We ran LAK on cubic hafnium dioxide (space group Fm-3m) (remark: doubtful: it includes the strain energy of another functional's geometry) and found that its energy of formation is -3.84 eV per atom. In the lab, HfO2 (phase not stated) shows a formation enthalpy of -273.6 kcal/mol (298.15 K, combustion calorimetry).

When Cd7HgS6Te2 (space group P3m1) (+2% biaxial strain in the (0001) plane) is calculated with DFT-PBEsol, the strain normal to the (0001) plane is -1.721 %.

We ran PBE+D3(BJ) on GaLiSSe (space group P3m1) (-1% biaxial strain in the (0001) plane) and found that its density of states within about 0.2 eV of the Fermi level is 0.201 states/eV per atom, its energy relative to the unstrained cell is 1.214 meV/atom and its mean in-plane stress, positive in tension is -0.757 GPa.

We ran optB88-vdW on AgMo (space group Cmmm) and found that its density of states within about 0.2 eV of the Fermi level is 0.700 states/eV per atom and its mean Fermi velocity is 5.472 10⁵ m/s.

When AgLi (space group Cmcm) is calculated with DFT-PBE, the calculated band gap is 0.00 eV.

We ran DFT-PBE on HgKCl3 (space group Pm-3m) and found that its longitudinal speed of sound in a polycrystal is 3.288 km/s, its transverse speed of sound in a polycrystal is 1.524 km/s and its elastic Debye temperature is 163.7 K.

We ran DFT (LDA) on Cd2SeTe (space group P4/mmm) (at 1.5 GPa) and found that its elastic Debye temperature is 238.0 K.

When c-boron nitride (-3% uniaxial strain along [111]) is calculated with CHGNet 0.3.0 (machine-learned potential) (remark: without LO-TO splitting), the top optical phonon is 809 cm⁻¹. When unstrained BN (zinc blende (cubic), F-43m) is measured, the highest zone-centre phonon is 1056 cm⁻¹ (Raman scattering).

We ran DFT-PBEsol on Co6Fe (space group Cmcm) and found that its volume is 10.9 Å³ per atom.

We ran DFT-r2SCAN on SrKBr3 (space group P4/mbm) (remark: doubtful) and found that its hole mass (harmonic mean over directions) is 1.506 m_e.

We ran DFT-PBEsol on zinc blende ZnS (space group F-43m) (+2% biaxial strain in the (001) plane) and found that its calculated band gap is 2.04 eV. Experimentally, unstrained ZnS (β, F-43m) has a band gap of 3.66 eV.

When NiRu3GeSi2 (space group Pnma) is calculated with DFT-PBE, the lattice constant a is 5.096 Å, the lattice constant b is 4.068 Å and the lattice constant c is 17.40 Å.